According to DFT (PBE), LiCd in Pm-3m (at 1 GPa) has a volume of 18.0 Å³ per atom.
According to GW (G0W0 from PBE), InGa₅P₃As₃ in Cm, monoclinic (under biaxial strain of -2.25% in the (001) plane) has a calculated smallest direct gap of 1.426 eV.
At the r2SCAN meta-GGA level, PbCdS₂ in P3m1, trigonal shows a mean electron mass of 0.42 electron masses.
At the r2SCAN meta-GGA level, θ-TaN in P-6m2, hexagonal (uniaxially strained by +2.4% along [0001]) shows a density of states within about 0.2 eV of the Fermi level of 0.027 states/eV per atom, an energy relative to the unstrained cell of 15.09 meV/atom and a uniaxial stress, positive in tension of 18.45 GPa.
At the GW (G0W0 from PBE) level, Sr2H3I in P-3m1 shows a calculated smallest direct gap of 4.158 eV.
Experiment gives unstrained ZrO2 (monoclinic, P21/c) a smallest direct gap of 5.3 eV (electron energy loss spectroscopy). According to GW (G0W0 from PBE), rutile-type ZrO2 in P42/mnm (-2.25% biaxial strain in the (001) plane) has a calculated smallest direct gap of 5.203 eV.
At the DFT (PBE) level, TaVN₂ in P-6m2, hexagonal (under biaxial strain of +2.4% in the (10-10) plane) shows a lattice constant c of 5.678 Å, a density of 10.53 g/cm³, a mean distance to the nearest neighbour of 2.143 Å, a shortest distance from Ta to its first shell of neighbours of 2.219 Å, a longest distance from Ta to its first shell of neighbours of 2.249 Å and a strain normal to the (10-10) plane of -1.144 %.
At the DFT (PBE) level, ZrAgZnC₂ in I-4m2, tetragonal (under biaxial strain of -1.6% in the (001) plane) shows a volume of 18.8 Å³ per atom.
At the HSE06@PBE level, Sn₂GeSi₃N₈ in C2, monoclinic (under biaxial strain of +1.6% in the (001) plane) shows a calculated band gap of 2.86 eV.
In experiments on unstrained Al2O3 (C2/m), the volume is 9.37 Å³/atom (diffraction). At the PET-OMat-S (machine-learned potential) level, theta-Al2O3 in C2/m (+1.5% biaxial strain in the (001) plane) shows a volume of 9.9 Å³ per atom.
According to rev-vdW-DF2, ordered Sn₂.₅Ge₀.₅C₂ in R3m, rhombohedral (under biaxial strain of +1.5% in the (0001) plane) has a lattice constant a of 3.725 Å, a lattice constant c of 46.58 Å, a density of 6.355 g/cm³, a mean distance to the nearest neighbour of 2.244 Å, a shortest distance from Ge to its first shell of neighbours of 2.526 Å and a longest distance from Ge to its first shell of neighbours of 2.654 Å.
At the PW91 level, Nb2VN3 in P-3m1 (at 3 GPa) shows a density of states within about 0.2 eV of the Fermi level of 0.600 states/eV per atom.
According to PBE+D3, ordered InP₀.₈₇₅As₀.₁₂₅ in R3, rhombohedral (uniaxially strained by -3.6% along [0001]) has an energy relative to the unstrained cell of 8.679 meV/atom and a uniaxial stress, positive in tension of -3.159 GPa.
At the DFT (PBEsol) level, WReO6 in Pmma (+3% uniaxial strain along [100]) shows a lattice constant a of 5.493 Å, a lattice constant b of 3.770 Å, a lattice constant c of 10.46 Å, a density of 7.144 g/cm³, a mean distance to the nearest neighbour of 1.883 Å and a shortest distance from W to its first shell of neighbours of 1.885 Å.
According to DFT (PBE), K₂PbSiTe₄ in C2/m, monoclinic (under biaxial strain of +1.5% in the (001) plane) has a volume of 35.0 Å³ per atom.
In the lab, CdSe (P63mc) shows a volume of 28.05 Å³/atom (diffraction). According to DFT (PBEsol), wurtzite CdSe in P63mc has a volume of 28.0 Å³ per atom.
According to PBEsol+D3(BJ), GaAl₂P₂Sb in P3m1, trigonal (remark: doubtful: the gap is so narrow that the bands may be crossed or inverted) has a calculated smallest direct gap of 0.083 eV.
At the r2SCAN meta-GGA level, PtAg₄ in Im-3m, cubic shows a density of 9.376 g/cm³, a mean distance to the nearest neighbour of 2.622 Å, a lattice constant a of 6.054 Å and a mean distance from the Ag site to its 2 nearest neighbours of 2.622 Å.
According to DFT (PBE), LaAu₃SiAl in P2/m, monoclinic (uniaxially strained by -3% along [100]) has a longest distance from La to its first shell of neighbours of 3.644 Å and a mean transverse strain of 1.020 %.
At the HSEsol level, ordered Sn₀.₂₅Ge₀.₇₅ in P3m1, trigonal (uniaxially strained by +1.2% along [0001]) (remark: doubtful: the step to a band edge, which was taken from another method's bands, may not hold here) shows a calculated band gap of 0.00 eV.
At the PET-MAD-S 1.6 (machine-learned potential) level, zinc-blende CuCl (starting from the zincblende phase) shows an energy relative to the wurtzite structure of 2.86 meV/atom.
According to MACE-MPA-0 (machine-learned potential), FeGa₂Te₄ in P-42m, tetragonal has a volume of 31.2 Å³ per atom.
According to SCAN, ZrFePd in Imma, orthorhombic has a net moment of 0.64 μB per atom.
At the DFT-LDA level, ordered Hg₀.₅Zn₀.₅S in Cm, monoclinic (uniaxially strained by +3% along [010]) shows a hole mass (harmonic mean over directions) of 0.234 m_e, an energy relative to the unstrained cell of 3.294 meV/atom and a uniaxial stress, positive in tension of 1.631 GPa.